C22H2F10O2Se3 [P-1, triclinic]
functional: HISS
calculated smallest direct gap: 2.475 eV

Pb2HfO4 [I4/mmm], at 12 GPa
functional: WC
calculated smallest direct gap: 1.721 eV

C10H12O8 [P-1], at 3 GPa
functional: rVV10
calculated smallest direct gap: 2.807 eV

C14H10P4 [P-1, triclinic]
functional: r²SCAN+D4
calculated smallest direct gap: 2.345 eV

Hg4PbMg2Te7 [R3m, rhombohedral], same cell size and shape as Mg2CdHg4Te7
functional: DFT-HSE06
calculated smallest direct gap: 0.723 eV

SnS [P21/m]
functional: M06-SX
calculated smallest direct gap: 1.632 eV
hole mass (harmonic mean over directions): 0.195 m_e
experiment: SnS (orthorhombic, Pnma): smallest direct gap = 1.3 eV (approximate), hole mass = 0.95 m_e (density-of-states)

C11H6ClO3P [P-1, triclinic]
functional: HSE06+D3(BJ)
calculated smallest direct gap: 3.410 eV

KFr3Br4 [Cmmm, orthorhombic], +3% axial strain along [010] at fixed cross-section
functional: DFT-PBEsol
calculated smallest direct gap: 3.758 eV

Bi2ZnK2Rb2 [R-3m, rhombohedral]
functional: DFT-HSE06
calculated smallest direct gap: 0.989 eV
hole mass (harmonic mean over directions): 1.258 m_e

HgAuCsTe2 [Cmme, orthorhombic]
functional: DFT-HSE06
calculated smallest direct gap: 1.799 eV

In2F3 [C2/m, monoclinic]
functional: vdW-DF
calculated smallest direct gap: 2.156 eV

K2SiAsP [Ima2, orthorhombic]
functional: GLLB-SC
calculated smallest direct gap: 3.026 eV

Hf3Sr4O10 [I4/mmm, tetragonal], at p = 5 GPa
functional: TASK
calculated smallest direct gap: 5.324 eV

HfPtS4 [P-3m1]
functional: DFT-PBEsol
calculated smallest direct gap: 1.270 eV

C8H6N2O2S4 [P-1, triclinic], at p = 0.5 GPa
functional: r²SCAN-L
calculated smallest direct gap: 1.327 eV

NbKN2 [Fd-3m, cubic], same cell size and shape as KVN2
functional: mBEEF
calculated smallest direct gap: 2.694 eV

α-SnSe [Pnma], +3.6% shear strain between [100] and [010]
functional: DFT-HSE06
calculated smallest direct gap: 1.418 eV
median energy of the optical transitions: 3.444 eV
experiment: unstrained SnSe (orthorhombic layered Pmcn, Pnma): smallest direct gap = 1.05 eV (300 K, polarised white-light reflection/transmission)

rhombohedral S
functional: HSE06+D3
calculated smallest direct gap: 3.511 eV
median energy of the optical transitions: 8.602 eV

Pb6SSeTe4 [Cm, monoclinic]
functional: DFT-r2SCAN
calculated smallest direct gap: 0.958 eV

tellurite (TeO2), -1.5% equibiaxial strain in (001)
functional: r²SCAN+D3(BJ)
calculated smallest direct gap: 2.519 eV
experiment: unstrained TeO2 (Pbca): optical gap = 3.7 eV (optical absorption)

Pb3Sn3SSe5 [P3m1]
functional: DFT-HSE06
calculated smallest direct gap: 0.373 eV
hole mass (harmonic mean over directions): 0.124 m_e

ordered PbSe0.5S0.5 [P4/mmm, tetragonal], +0.75% equibiaxial strain in (001)
functional: TPSS
calculated smallest direct gap: 0.384 eV
experiment: unstrained PbSe0.5S0.5 (alloy, Fm-3m): band gap = 0.33 eV (300 K)

ordered Zn0.5Hg0.5S0.75Te0.25 [R3m, rhombohedral]
functional: DFT-HSE06
calculated smallest direct gap: 0.530 eV

GeC2O4 [C2/c, monoclinic]
functional: B1WC
calculated smallest direct gap: 3.939 eV